Simulation summary

WC gives trigonal AsGaInN in #156 a computed band gap of 0.00 eV.
GGA-PBE gives a 2D slab of GeHgS₂ (remark: doubtful) an ionization energy of 5.75 eV.
SevenNet-0 (machine-learned potential) gives cubic zinc telluride in #216 (+2% biaxial strain in the (001) plane) a volume of 30.0 Å³ per atom. As measured, unstrained ZnTe (F-43m) has a volume of 28.08 Å³/atom (diffraction).
SCAN gives trigonal BiMg₂SbYb in #156 (-2.25% uniaxial strain along [0001]) (remark: 4f levels left out) a hole mass (harmonic mean over directions) of 0.189 m_e, an energy relative to the unstrained cell of 2.739 meV/atom and a uniaxial stress, positive in tension of -1.435 GPa.
GGA-PBE predicts that orthorhombic ordered Si₀.₅Sn₀.₅ in #51 (+0.75% biaxial strain in the (001) plane) has a volume of 28.0 Å³ per atom.
PET-OMat-S (machine-learned potential) predicts that rhombohedral Bi₂FeO₆Ru in #146 has a bulk modulus of 104 GPa.
r2SCAN meta-GGA predicts that trigonal ReS₄Se₄Sn₃ in #156 (at 4 GPa) has a density of states within about 0.4 eV of the Fermi level of 0.321 states/eV per atom.
GGA-PBEsol predicts that orthorhombic C₃CrTa₂ in #71 (+2% biaxial strain in the (001) plane, other dimensions held) has a computed band gap of 0.00 eV.
DFT-LDA predicts that CoAg2Cu in R3m (-2% uniaxial strain along [0001]) has a density of states within about 0.2 eV of the Fermi level of 0.789 states/eV per atom, a mean Fermi velocity of 3.828 10⁵ m/s, a spin polarisation near the Fermi level of -61.82 %, a largest spin moment on one atom of 1.530 μB, an energy relative to the unstrained cell of 3.679 meV/atom and a uniaxial stress, positive in tension of -4.441 GPa.
RPBE predicts that rhombohedral Sb in R-3m (remark: doubtful) has a density of states within about 0.4 eV of the Fermi level of 0.167 states/eV per atom.
vdW-DF-C09 gives C15 HfZn₂ a longitudinal speed of sound in a polycrystal of 4.625 km/s, a transverse speed of sound in a polycrystal of 2.644 km/s and an elastic Debye temperature of 348.9 K. When it is measured, the Debye temperature is 289 K (cubic Laves, MgCu2 type, calorimetric, low-temperature heat capacity).
GGA-PBE gives cubic Cr₂TaZr₃ in #227 a magnetic moment of 0.00 μB per atom.
GGA-PBE predicts that ErCo6Si6 in P6/mmm has a volume of 12.3 Å³ per atom.
DFT-LDA gives CdZn3S2Te2 in P-4m2 (-1.6% biaxial strain in the (001) plane) a computed band gap of 0.88 eV.
TPSS gives trigonal C₃NbTaTi in #164 (P-3m1 order with 0% unlike pairs) (remark: doubtful: it includes the strain energy of another functional's geometry) an energy relative to the P-3m1 order with 33% unlike pairs of 9.080 meV/atom.
PET-OMat-S (machine-learned potential) gives InGaSb2 in P3m1 a volume of 33.4 Å³ per atom.